Calculated properties

Formula & Space group & System & Theory & Remark & Result & experimental value \\
\hline
Sc$_3$AlN$_4$ & Cmmm & - & DFT (r2SCAN) & - & ΔE$_f$ -1.94 eV/atom & - \\
B$_4$N$_3$P & Cm & - & PET-MAD-S 1.6 (machine-learned potential) & - & elastic-constant Debye temperature T$_D$ 1468 K & - \\
Y$_3$Zn & P4/mmm & - & MS-B86bl & - & atomic volume 28.6 Å³ per atom & - \\
AuCuZnAl & P4mm & - & DFT (r2SCAN) & - & ΔE$_f$ -0.21 eV/atom & - \\
LaCePt2In6 & Amm2 & - & MACE-MPA-0 (machine-learned potential) & - & ΔE$_f$ -0.55 eV/atom & - \\
CsKAsH & P3m1 & on the lattice of CsKPH & DFT (r2SCAN) & - & calculated VBM–CBM gap 1.21 eV & - \\
SrNiSn$_2$Ge & I4mm & - & DFT-PBEsol & - & ΔE$_f$ -0.51 eV/atom & - \\
Cd$_4$SSe$_3$ & Pm & +1.6% equibiaxial strain in (001), other strain components zero & Stillinger-Weber (force field) & without LO-TO splitting & highest phonon wavenumber at q = 0 (without LO–TO splitting) 346 cm^-1 & - \\
MnRe$_3$Ga$_4$Si$_4$ & I4mm & - & DFT (r2SCAN) & - & minimum optical phonon frequency ω$_{min}$ at the Γ point (imaginary modes negative) 106.8 cm^-1 & - \\
TiMo$_5$ & P$\bar{3}$m1 & - & DFT (r2SCAN) & - & electron-phonon resistivity at 300 K 6.2 μΩ·cm & - \\
AgSc$_2$AsSe$_2$ & I$\bar{4}$m2 & constrained to the AgGa$_2$AsSe$_2$ lattice & hybrid DFT (HSE06) & - & calculated minimum direct energy gap 2.026 eV & - \\
TaTiB$_4$ & P6/mmm & - & PBEsol+DMFT & - & largest persistent d-electron local moment in the paramagnet 0.074 μB; maximum short-time (τ = 0) d-shell moment 1.556 μB; QP mass enhancement 1.049 & - \\
Li2ZnGeS4 & I-42m & - & DFT (r2SCAN) & - & ΔE$_f$ -1.04 eV/atom & - \\
In$_4$AlAs$_4$Sb & R3m & constrained to the In$_4$AlP$_4$Sb lattice & hybrid DFT (HSE06) & - & calculated VBM–CBM gap 0.27 eV & - \\
LaYCuGe & Amm2 & - & optB86b-vdW & - & density of states within about 0.2 eV of the Fermi energy 0.945 states/eV per atom; Fermi-surface average of v$_F$ 2.402 10⁵ m/s & - \\
AgNaSn2Cl6 & R3 & - & SCAN+rVV10 & - & calculated VBM–CBM gap 3.69 eV & - \\
AgAuSn$_4$ & P4/mmm & - & DFT-PBEsol & - & ρλ along the c-axis 9.063 10⁻¹⁶ Ω m² & - \\
RbMgCsF$_4$ & I4mm & - & DFT-PBEsol & - & elastic-constant Debye temperature T$_D$ 260.0 K & - \\
purple plague (AuAl$_2$) & Fm$\bar{3}$m & - & HSE12+SOC & - & atomic volume 18.0 Å³ per atom & volume = 18.00 Å³/atom (diffraction) \\
CaMg$_5$P$_4$ & P$\bar{3}$m1 & under biaxial strain of +0.8% in the (0001) plane & DFT-PBEsol & - & atomic volume 20.4 Å³ per atom & - \\
ZrRuTe & F$\bar{4}$3m & - & TASK & - & calculated VBM–CBM gap 1.73 eV & - \\
Mo$_4$GaGeC$_2$ & P$\bar{6}$m2 & - & DFT (r2SCAN) & - & e-ph resistivity at 300 K (I ∥ ab) 29.00 μΩ·cm; phonon contribution to the c-axis resistivity at 300 K 93.61 μΩ·cm; total EPC strength λ 0.875; average distance an electron travels between collisions at 300 K 2.896 nm & - \\
Sn3S2Se4 & P3m1 & -0.5% uniaxial strain along [0001] & HSE06+D3(BJ) & without LO-TO splitting & highest phonon wavenumber at q = 0 (without LO–TO splitting) 338 cm^-1 & - \\
LaCu2Ga3 & P6/mmm & +1.6% biaxial strain in the (10-10) plane & DFT-PBEsol & without LO-TO splitting & highest phonon wavenumber at q = 0 (without LO–TO splitting) 248 cm^-1 & - \\